## Zn2SnTe4 in I-4
r2SCAN meta-GGA results
volume per atom: 32.3 Å³/atom

## Ba2SrCa7Mg2 in I4mm
r2SCAN+SOC results
volume per atom: 43.8 Å³/atom

## ordered AlAs0.4Sb0.6 in Imm2
DFT-LDA results
remark: doubtful: it includes the strain energy of another functional's geometry
formation enthalpy: -0.25 eV/atom

## Ge6S2Se3Te in C2/m
r2SCAN meta-GGA results
remark: doubtful: it includes the strain energy of another functional's geometry
formation enthalpy: -0.11 eV/atom

## HfTiSe2Te2 in P2/m, -2% uniaxial strain along [010]
DFT-LDA results
volume per atom: 23.8 Å³/atom

## W2Mo4C5Si in P3m1
r2SCAN meta-GGA results
ρph(300 K) in the ab plane: 24.28 uOhm cm
phonon contribution to the c-axis resistivity at 300 K: 44.62 uOhm cm
electron-phonon coupling parameter: 0.468
electronic MFP λe (T = 300 K): 7.706 nm

## TaAl2W6Ti3 in Imm2
MACE-MPA-0 (machine-learned potential) results
isotropic aggregate VS: 2.466 km s⁻¹
Debye temperature from elastic wave velocities: 326.4 K

## barium tetrathiophosphate (Ba3P2S8) in R-3m
HLE16 results
⟨ε∞⟩: 4.307
mean long-wavelength refractive index: 2.075
birefringence (ne − no): -0.080

## GeSi2 in P-3m1, -3% biaxial strain in the (0001) plane
PET-OMat-S (machine-learned potential) results
strain energy per atom: 23.87 meV atom⁻¹
mean biaxial stress (tension positive): -6.215 GPa

## Ag2Ni2AsP in P4mm, on the lattice of Rh2Ni2AsP
AM05 results
average DOS within approximately ±0.2 eV of the Fermi level: 0.623 states/eV per atom

## SrNiSi in P4/nmm, -1% biaxial strain in the (001) plane
r2SCAN meta-GGA results
cell length a: 3.944 Å
c-axis lattice parameter: 8.984 Å
crystal density: 4.145 g/cm³
average nearest-neighbor distance ⟨dNN⟩: 2.576 Å
shortest bond length from Sr to its first coordination sphere: 3.192 Å
maximum first-shell bond length around strontium: 3.323 Å

## VGe in P213
r2SCAN meta-GGA results
minimum optical phonon frequency ω_min at the Γ point (imaginary modes negative): 122.3 cm⁻¹

## YIrCoSi2 in I-4m2
HSE06 hybrid DFT results
volume per atom: 15.4 Å³/atom

## dilithium peroxide (LiO) in P-62m, at 6 GPa
DFT (PBEsol) results
remark: without LO-TO splitting
highest phonon wavenumber at q = 0 (without LO–TO splitting): 934 cm⁻¹
expt.: LiO (P63/mmc) at ambient pressure: highest zone-centre phonon 790 cm⁻¹ (powder, Raman)

## ordered LaSe0.75S0.25 in Pm-3m
r2SCAN-L results
remark: doubtful: the k-mesh, or the interpolation on it, may be too coarse
average DOS within approximately ±0.2 eV of the Fermi level: 0.562 states/eV per atom

## boron(III) chloride (BCl3) in P63/m, at 3 GPa
HSE06+D3 results
remark: without LO-TO splitting
highest phonon wavenumber at q = 0 (without LO–TO splitting): 961 cm⁻¹

## Ni3AgAu2In6 in R-3, +3% biaxial strain in the (0001) plane
r2SCAN+SOC results
volume per atom: 20.4 Å³/atom

## Cs2OsO2F4 in C2/m, -1.2% uniaxial strain along [001]
AM05 results
computed E_gap: 1.25 eV

## Li2PtS2 in Cmc21
r2SCAN meta-GGA results
directionally averaged hole effective mass (harmonic mean): 1.003 m0

## GaAl3SbAs3 in R3m, -1.2% uniaxial strain along [1-100]
GFN1-xTB (tight binding) results
remark: without LO-TO splitting
highest phonon wavenumber at q = 0 (without LO–TO splitting): 355 cm⁻¹

## Sc2Co3Ga in R-3m, at 10 GPa
HSE06 hybrid DFT results
minimum optical phonon frequency ω_min at the Γ point (imaginary modes negative): 113.2 cm⁻¹

## Hf2N in P-3m1
DFT (PBEsol) results
average DOS within approximately ±0.2 eV of the Fermi level: 0.815 states/eV per atom
average band velocity magnitude at EF: 3.006 10⁵ m/s
polarization-averaged intraband plasma energy: 4.214 eV
unscreened plasma energy in the basal plane: 4.020 eV
c-axis unscreened plasma energy: 4.578 eV
directionally averaged resistivity–mean free path product: 10.26 10⁻¹⁶ Ω m²

## Nb2Pd in Fmmm, -0.5% biaxial strain in the (100) plane
PET-MAD-S 1.6 (machine-learned potential) results
volume per atom: 16.9 Å³/atom

## FeNi2Ge in Fm-3m
PBEsol+DMFT results
largest screened d-shell local moment in the paramagnetic phase: 2.477 Bohr magnetons
largest equal-time local magnetic moment of any d shell: 2.678 Bohr magnetons